First-principles data

Within DFT-PBEsol, tetragonal Cd3SnSe4 (cadmium tin selenide) [I-42m] (-1% uniaxial strain along [100]) is found to have a V/N of 30.2 Å³/atom.
Within DFT (LDA), cubic AlNbO4 (aluminum niobate) [F-43m] is found to have a V/N of 23.0 Å³/atom.
tetragonal Pd8STe [P-4] (-0.8% biaxial strain in the (001) plane) was studied in CHGNet 0.3.0 (machine-learned potential), where its V/N equals 16.3 Å³/atom.
Within MS0, cubic Cs2NaAlBr6 (cesium sodium aluminum bromide) [Fm-3m] is found to have a V/N of 32.8 Å³/atom.
Within PET-OMat-S (machine-learned potential), tetragonal WIrCu intermetallic [P4/nmm] is found to have a V/N of 14.3 Å³/atom.
Ba4Ge3O10 [I4/mmm] (+1.5% uniaxial strain along [110]) was studied in rigid-ion Morse (force field), where its V/N equals 13.2 Å³/atom.
Within r2SCAN+SOC, orthorhombic TiIr intermetallic [Cmcm] is found to have a V/N of 14.8 Å³/atom. As measured, TiIr (P4/mmm) has a volume of 15.21 Å³/atom (diffraction).
Within rVV10, trigonal TiMoTaSe6 (titanium molybdenum tantalum selenide) [P3m1] is found to have a V/N of 22.1 Å³/atom.
cubic BeCd3Se4 (beryllium cadmium selenide) [P-43m] was studied in DFT-HSE06, where its V/N equals 25.5 Å³/atom.
hexagonal NiCuAl2 intermetallic [P-6m2] was studied in MACE-MPA-0 (machine-learned potential), where its V/N equals 12.9 Å³/atom.
Ca2Ag3Au3Ga4 [Imm2] was studied in DFT (LDA), where its V/N equals 18.4 Å³/atom.
Within DFT-PBEsol, In3AlP2As2 [R3m] is found to have a V/N of 25.4 Å³/atom.
Within CAM-B3LYP, rhombohedral Ti2PtNiGe2 (titanium platinum nickel germanide) [R3m] is found to have a V/N of 16.1 Å³/atom.
Within SevenNet-0 (machine-learned potential), cubic V6CoPd intermetallic [Pm-3] is found to have a V/N of 13.3 Å³/atom.
Within r2SCAN+rVV10, cubic Mg3FeO4 (magnesium iron oxide) [Pm-3m] (remark: not the ground state) is found to have a V/N of 9.4 Å³/atom.
Within DFT-r2SCAN, monoclinic Ga4O8Si [C2/m] (+1.5% biaxial strain in the (001) plane) is found to have a V/N of 10.7 Å³/atom.
Cu2HgSiSSe3 [Cm] was studied in DFT-PBEsol, where its V/N equals 21.2 Å³/atom.
Within MACE-MPA-0 (machine-learned potential), tetragonal Ta2W2Cu intermetallic [I4/mmm] is found to have a V/N of 16.3 Å³/atom.
Within DFT-HSE06, NaRbTeSe [P3m1] is found to have a V/N of 38.0 Å³/atom.
Within DFT-HSE06, rhombohedral Ge3Si11 [R3m] is found to have a V/N of 20.6 Å³/atom.
tetragonal MnIr3 intermetallic [P4/mmm] was studied in DFT-PBEsol (remark: not the ground state), where its V/N equals 13.4 Å³/atom.
orthorhombic TiV3C4 (titanium vanadium carbide) [Pmm2] was studied in PET-OMat-S (machine-learned potential), where its V/N equals 11.9 Å³/atom.
Within DFT (LDA), tetragonal VAu intermetallic [P4/nmm] (at 16 GPa) (remark: doubtful) is found to have a V/N of 13.8 Å³/atom.
Within DFT-PBEsol, rhombohedral PdIn2 intermetallic [R-3m] is found to have a V/N of 20.2 Å³/atom.
Within r2SCAN+D3(BJ)-ATM, tetragonal Ba2BrClO2Zn [I4mm] is found to have a V/N of 21.1 Å³/atom.
Within revPBE0, orthorhombic B2SrTe4 [Cccm] is found to have a V/N of 29.6 Å³/atom.
Within AM05, tetragonal RbF2 (rubidium fluoride) [I4/mmm] (+2% uniaxial strain along [100]) is found to have a V/N of 19.6 Å³/atom.
Within r2SCAN+D3(BJ)+SOC, hexagonal hafnium diboride (+0.75% biaxial strain in the (10-10) plane) is found to have a V/N of 9.9 Å³/atom. In the lab, unstrained HfB2 (P6/mmm) shows a volume of 9.90 Å³/atom (diffraction).
Within DFT-PBEsol, Y3GaSe2 [Immm] (-1% biaxial strain in the (001) plane) is found to have a V/N of 23.3 Å³/atom.
β-mercury sulfide was studied in SCAN+rVV10, where its V/N equals 25.5 Å³/atom. Experiment gives it a volume of 25.05 Å³/atom (diffraction).
rhombohedral YPdAu4 intermetallic [R3m] was studied in MACE-MPA-0 (machine-learned potential), where its V/N equals 19.3 Å³/atom.
Within N12, LaAl2SiSn [P3m1] is found to have a V/N of 23.1 Å³/atom.